Computed values

YPdPt6Al4 (P-6m2); r²SCAN; heat of formation -1.03 eV atom⁻¹
cubic Cr3Ni2C (P4_132, cubic), (210) surface; r²SCAN; specific surface energy 2.39 J/m²
monoclinic KLi3ThO4 (P2_1/m, monoclinic); r²SCAN; crystal density 5.29 g/cm3; cohesive energy 5.07 eV atom⁻¹
InGa2AlO6 (Pbca); r²SCAN; heat of formation -2.28 eV atom⁻¹
monoclinic Na3SrCrW2ReO12 (P2/c, monoclinic); r2SCAN+U; crystal density 6.96 g/cm3; energy relative to competing phases 45 meV/atom
tetragonal LiMn2Pd3 (P4/nmm, tetragonal); r²SCAN; V/N 14.4 Å3/atom
rhombohedral Zr7B3 (R-3m, rhombohedral); r²SCAN; crystal density 6.37 g/cm3; energy relative to competing phases 17 meV/atom; cohesive energy 6.30 eV atom⁻¹; D(E_F) 0.50 per eV per atom
La2AlTaO4N2 (I4/mmm); HSE06; V/N 12.1 Å3/atom
CuMoO3 (R-3c); r2SCAN+U; net magnetic moment μ 0.20 μ_B/atom
tetragonal Ca2LuY2Co5C5 (P-4m2, tetragonal); r²SCAN; heat of formation -0.20 eV atom⁻¹
SrFeSi2O6 (C2221); r2SCAN+U; highest magnetic moment on any atom 3.35 μB; magnetisation μ_0M 0.00 T; magnetic energy difference ΔE = E_other − E_FM (lowest-energy other order) -2 meV per magnetic atom
monoclinic Ba2SmMgN3 (C2/m, monoclinic); r2SCAN+rVV10; crystal density 5.56 g/cm3; energy relative to competing phases 72 meV/atom
monoclinic Zn2ZrO4 (Pc, monoclinic); r²SCAN; crystal density 5.84 g/cm3; energy relative to competing phases 42 meV/atom; cohesive energy 5.35 eV atom⁻¹
Sc4C3 (I-43d); r²SCAN; net magnetic moment μ 0.00 μ_B/atom
tetragonal CuSe (P4/nmm, tetragonal), non-spin-polarized; r2SCAN+rVV10; V/N 18.9 Å3/atom; vs observed: CuSe (P63/mmc): volume 19.31 Å³/atom (diffraction)
monoclinic MgAl2O4 (P2_1/m, monoclinic); r²SCAN; V/N 12.1 Å3/atom; vs observed: MgAl2O4 (Fd-3m): volume 9.42 Å³/atom (diffraction)
Ta4Si (Cmcm); r²SCAN; heat of formation -0.27 eV atom⁻¹
hexagonal Sc2BiTe (P-6m2, hexagonal); r²SCAN; shear modulus μ 39 GPa; E 97 GPa
orthorhombic La3Co4Ni11 (Cmmm, orthorhombic); r²SCAN; V/N 14.2 Å3/atom
cubic FeBe4Si (F-43m, cubic); r²SCAN; crystal density 4.06 g/cm3; energy relative to competing phases -27 meV/atom; cohesive energy 4.25 eV atom⁻¹
tetragonal Mn2PdGa8 (P4/mmm, tetragonal), (110) surface; r²SCAN; specific surface energy 1.10 J/m²
cubic Nb3Fe2Pd (Fd-3m, cubic); PBEsol; net magnetic moment μ 0.00 μ_B/atom
triclinic ZrNO4 (P-1, triclinic); r2SCAN+rVV10; heat of formation -1.97 eV atom⁻¹
triclinic NiMnO3 (P-1, triclinic); r²SCAN; heat of formation -1.67 eV atom⁻¹